First-principles data

At the r²SCAN level, KRbAg2O4 [Amm2] shows a longest distance from O to its first shell of neighbours of 2.009 Å.
According to SCAN+rVV10, MgPb2S3 [Immm, no. 71] (remark: doubtful) has a hole mass (harmonic mean over directions) of 0.269 m_e.
At the GGA-PBEsol level, Pd3PtSr2 [R-3m, no. 166] (biaxial ε∥ = +1.6%, (10-10) plane) shows a volume of 20 Å³ per atom.
According to DFT-LDA, CIn2O [R-3m, no. 166] has a volume of 14 Å³ per atom.
According to LDA (VWN), MgO [P42/mnm] (-1.5% uniaxial strain along [110]) has a calculated band gap of 3.4 eV. In the lab, unstrained MgO (rock salt, Fm-3m) shows a band gap of 7.83 eV.
According to HSE, Ni4TiGe3 [Im-3m] has a density of states within about 0.2 eV of the Fermi level of 0.501 states/eV per atom.
At the BEEF-vdW level, CN3RuW3 [P-6m2, no. 187] shows a formation energy of 0.1 eV per atom.
According to r²SCAN+D3(BJ), Bi4S3Sb2 [P-3m1, no. 164] has a lowest optical phonon at the zone centre (negative if imaginary) of -51.02 cm⁻¹.
According to EAM (force field), TiTaCu [P4/nmm] has a volume of 16 Å³ per atom.
According to GGA-PBEsol, C3Cr2Ta2 [C2/m, no. 12] (biaxially strained by +3% in the (010) plane, cell otherwise fixed) has a lowest optical phonon at the zone centre (negative if imaginary) of 120.7 cm⁻¹.
At the HSE level, AlGa3N2Sb2 [R3m, no. 160] shows a formation energy of 0.1 eV per atom.
At the r²SCAN+D3(BJ) level, ScInO2ClBr [Pmm2] shows a volume of 20 Å³ per atom.
According to GGA-PBEsol, Ca6FNPb2 [Fm-3m, no. 225] has a formation energy of -1.3 eV per atom.
At the HSE level, Ag3Al6AuSr2 [P-6m2, no. 187] shows a longitudinal speed of sound in a polycrystal of 4.843 km/s, a transverse speed of sound in a polycrystal of 2.866 km/s and an elastic Debye temperature of 346.6 K.
At the HSE level, Ag2CdPbS2Se2 [Fmm2, no. 42] shows a volume of 27 Å³ per atom.
According to GGA-PBEsol, RuW3 [Pm-3n, no. 223] (at the lattice parameters of Ta3Ru) has a density of states within about 0.2 eV of the Fermi level of 1.166 states/eV per atom.